* Zr2N2S in I4/mmm: HSE12 calculated direct band gap 2.459 eV
* Tl2KGaF6 in Fm-3m: HSE06 calculated direct band gap 5.955 eV
* ordered Ga0.25Al0.75N in P-4m2, +2% biaxial strain in the (100) plane, other dimensions held: evGW0@PBEsol calculated direct band gap 4.713 eV [experimental value: Ga0.25Al0.75N (alloy, P63mc): band gap = 5.2 eV (film, doped, 295 K, photoluminescence)]
* Li4SrN2 in I41/amd: r²SCAN0 calculated direct band gap 3.044 eV
* TlAsF6 in R-3, +1.5% biaxial strain in the (11-20) plane: BEEF-vdW calculated direct band gap 4.787 eV
* Ga2SiTe in I-42d, +2% uniaxial strain along [001]: TPSSh calculated direct band gap 1.528 eV
* ordered AlP0.5Sb0.5 in R3m, at 1 GPa: PBE0-1/3 calculated direct band gap 2.462 eV
* BeZn2CdTe4 in P-42m, on the lattice of BeMgZn2Te4: HSE06 calculated direct band gap 2.274 eV
* YInSTe in R3m: HSE06 calculated direct band gap 2.653 eV, directionally averaged hole effective mass (harmonic mean) 0.312 m₀, Voigt–Reuss–Hill shear modulus 13.43 GPa, Young's modulus (Voigt–Reuss–Hill average) 33.72 GPa, second-order elastic constant C11 60.92 GPa, second-order elastic constant C12 18.83 GPa
* Cd2Hg5Te7 in R3m: HISS calculated direct band gap 0.472 eV
* SrCu2SiS4 in I-42m, +3.6% biaxial strain in the (001) plane, other dimensions held: SOGGA calculated direct band gap 1.362 eV [experimental value: unstrained SrCu2SiS4 (P31): smallest direct gap = 3.4 eV (powder, diffuse reflectance)]
* ScGaAlN3 in Imm2, at 7.5 GPa: HSE06 calculated direct band gap 3.400 eV
* BaSe3 in P-421m, on the lattice of BaTe3: r²SCAN calculated direct band gap 1.203 eV [experimental value: unstrained BaSe3 (P-421m): smallest direct gap = 1.7 eV (powder, optical absorption edge)]
* NaSrAlF6 in P312: HSE06 (remark: doubtful: two programs disagree under PBEsol) calculated direct band gap 9.197 eV
* ordered PtI0.5Br1.5 in P1, -2% biaxial strain in the (001) plane: r²SCAN calculated direct band gap 1.589 eV
* Ba4N2HI in R-3m: AM05 calculated direct band gap 1.310 eV